First-principles data

## monoclinic Co2Sn5Y4 (space group C2/m, #12), +0.5% biaxial strain parallel to (010)
PBEsol results
average DOS within approximately ±0.4 eV of the Fermi level: 0.670 states/eV per atom
strain energy per atom: 0.550 meV/atom
avg. in-plane stress (+ = tension): 0.729 GPa

## tetragonal Ge2RuV5 (space group P-4m2, #115), under uniaxial strain of -2.4% in the [100] direction, other dimensions fixed
r²SCAN results
average DOS within approximately ±0.2 eV of the Fermi level: 0.508 states/eV per atom
strain energy per atom: 9.861 meV/atom
σ_uniaxial (tensile > 0): -10.34 GPa

## trigonal AgIn2Ni (space group P3m1, #156)
PBEsol results
remark: doubtful
average Fermi velocity: 5.604 10⁵ m/s

## BaGe7P12 (space group R-3), +2% biaxial strain in the (0001) plane, other dimensions held
r²SCAN results
average distance from each atom to its closest neighbor: 2.321 Å
shortest Ge–neighbor distance in the first coordination shell: 2.321 Å
longest Ge bond length in the first coordination shell: 2.586 Å

## tetragonal Mg4RbSb3 (space group P4/mmm, #123), +1% [001] uniaxial strain
QSGW results
calculated energy gap: 1.62 eV

## orthorhombic Ni5Pd5Ta2 (space group Pmmm, #47), -3% [010] uniaxial strain
PET-OMat-S (machine-learned potential) results
strain energy per atom: 6.022 meV/atom
σ_uniaxial (tensile > 0): -4.535 GPa

## D1a MoNi4, +1% biaxial strain parallel to (110)
LDA results
calculated energy gap: 0.00 eV
experiment: unstrained MoNi4 (I4/m): band gap 0 eV (metallic, no gap)

## LiTlTiF6 (space group P312), +3% biaxial strain in the (0001) plane
HSE06+BSE results
electron–hole binding energy of the lowest direct excitonic state: 2.293 eV
lowest optically allowed excitonic transition energy: 3.627 eV
n at 589 nm including e–h interaction: 1.762

## monoclinic C24H16 (space group P2_1, #4), pressure: 8 GPa
rVV10 results
volume per atom: 7.2 Å3/atom
experiment: C24H16 (P21) at ambient pressure: volume 9.31 Å³/atom (293 K, diffraction)

## cubic LaO4Zn3 (space group Pm-3n, #223)
MS1 results
remark: doubtful: it includes the strain energy of another functional's geometry
ΔHf: -1.69 eV/atom

## tetragonal FeMg5Ni2O8 (space group P4/mmm, #123)
PBEsol+DMFT results
remark: not the ground state
largest paramagnetic-state d-shell local moment at long times: 3.816 μ_B
largest equal-time local magnetic moment of any d shell: 3.838 μ_B

## Ag2SnSe2Te (space group Cmc21)
MACE-MPA-0 (machine-learned potential) results
ΔHf: -0.23 eV/atom

## tetragonal CoFe4NiPd2 (space group I4/mmm, #139), +2.4% biaxial strain parallel to (001)
LDA results
volume per atom: 11.8 Å3/atom

## Os4Au5 (space group I4/mmm)
HSE06 results
average DOS within approximately ±0.2 eV of the Fermi level: 0.588 states/eV per atom

## NiAs-type TeZr
vdW-DF-cx results
average DOS within approximately ±0.2 eV of the Fermi level: 0.367 states/eV per atom
relative energy vs. the P-6m2 polymorph: 51.18 meV/atom

## rhombohedral Ge4Si (space group R-3m, #166), pressure: 3 GPa
r²SCAN results
volume per atom: 21.4 Å3/atom

## C12H10Cl2HgN2O4 (space group P-1)
HSE06+D3(BJ) results
calculated lowest direct band-gap energy E_dir: 3.421 eV

## RbCrTeO6 (space group P312), at 10 GPa
PET-OMat-S (machine-learned potential) results
volume per atom: 13.8 Å3/atom

## orthorhombic Cl3IO8Rb4 (space group Imm2, #44)
HLE16 results
calculated lowest direct band-gap energy E_dir: 2.156 eV

## trigonal Cd3MgSeTe3 (space group P3m1, #156), -1.2% biaxial strain parallel to (0001)
r²SCAN results
calculated energy gap: 1.01 eV

## rhombohedral S8Sn3Ti (space group R-3m, #166), -2% biaxial strain parallel to (11-20)
MACE-MPA-0 (machine-learned potential) results
volume per atom: 22.3 Å3/atom

## tetragonal CsO4Re (space group I4_1/amd, #141)
PBEsol results
remark: without LO-TO splitting
top zone-centre optical mode: 979 cm-1

## orthorhombic Al2LiNaSe4 (space group Amm2, #38)
r²SCAN results
volume per atom: 24.8 Å3/atom

## vacancy-ordered double perovskite Br6Cs2Te
r²SCAN results
lowest zone-center optical phonon frequency (negative if imaginary): 29.04 cm-1
⟨ε∞⟩: 3.704
long-wavelength index of refraction (isotropic average): 1.925
birefringence Δn (ne − no): 0.000

## cubic AgAsBaSr (space group F-43m, #216)
LDA results
volume per atom: 27.9 Å3/atom

## Ba2TiO3H (space group Immm)
PBEsol results
vt (polycrystal): 2.852 km s⁻¹
Debye temperature ΘD from the average sound velocity: 385.7 K

## MnPd8 (space group I4/mmm)
HLE17 results
average DOS within approximately ±0.2 eV of the Fermi level: 0.888 states/eV per atom
spin polarisation of the electronic states near the Fermi level: -41.62 %
maximum local spin moment: 4.370 μ_B

## orthorhombic Ba2Bi2Mg (space group Cmc2_1, #36)
LDA results
remark: doubtful: it includes the strain energy of another functional's geometry
ΔHf: -0.91 eV/atom

## triclinic Li3NaO4 (space group P1, #1), P1 ordered phase
PBEsol results
remark: doubtful: a label or description may not fit the structure that was computed
ΔHf: -1.34 eV/atom

## tetragonal NpOs2Si2 (space group I4/mmm, #139)
PBEsol results
volume per atom: 16.2 Å3/atom

## monoclinic Ga3Ni2Y2 (space group C2/m, #12), +4.5% shear deformation between [010] and [001]
PET-OMat-S (machine-learned potential) results
strain energy per atom: 7.846 meV/atom
τ_shear: 3.123 GPa

## tetragonal Ta3V4 (space group I4/mmm, #139)
HSE06 results
average DOS within approximately ±0.2 eV of the Fermi level: 1.158 states/eV per atom